Formula & Symmetry & Case & measured & Theory & Result \\
\hline
titanium monosilicide & - & slab model of the (100) surface, thickness ≈ 13 Å, C substituted for the outermost Si & - & DFT-PBEsol & work function 3.0 eV \\
orthorhombic MoN₂W & Pmc2₁, #26 & tungsten-site tantalum, 12.5% Ta substitution & - & DFT-PBE & N(E) within ~0.4 eV of EF 0.406 states/eV per atom \\
rhombohedral Al₄AsP₃ & R3m, #160 & neutral aluminum self-interstitial, 48-site supercell & - & DFT-r2SCAN & total spin magnetic moment of the cell 1 μB; maximum spin magnetic moment on a single atom 0.073 μB \\
RhCo3 & P-6m2 & - & - & revPBE & N(E) within ~0.4 eV of EF 1.084 states/eV per atom; spin polarization near EF -38.34 %; maximum spin magnetic moment on a single atom 1.860 μB \\
orthorhombic HfSi₄Ti & F222, #22 & - & - & DFT-PBEsol & formation energy per atom -0.6 eV atom⁻¹ \\
rhombohedral KO₂Sc(112̄0) & R3̄m, #166 & 4.8 Å thick film & - & DFT-HSE06 & conduction band minimum below the vacuum level 1.2 eV \\
2H-MoTe2 & P63/mmc & - & band gap 1.0 eV (2H) & rev-vdW-DF2 & calculated energy band gap 0.7 eV \\
Pd & Fm-3m & Zn substituting for Pd, 1 in 27 & - & DFT-PBE & a-axis lattice constant 3.939 Å; average bond length at the dopant site (12 nearest neighbors) 2.762 Å; ΔV/V (per-atom volumes) -0.348 % \\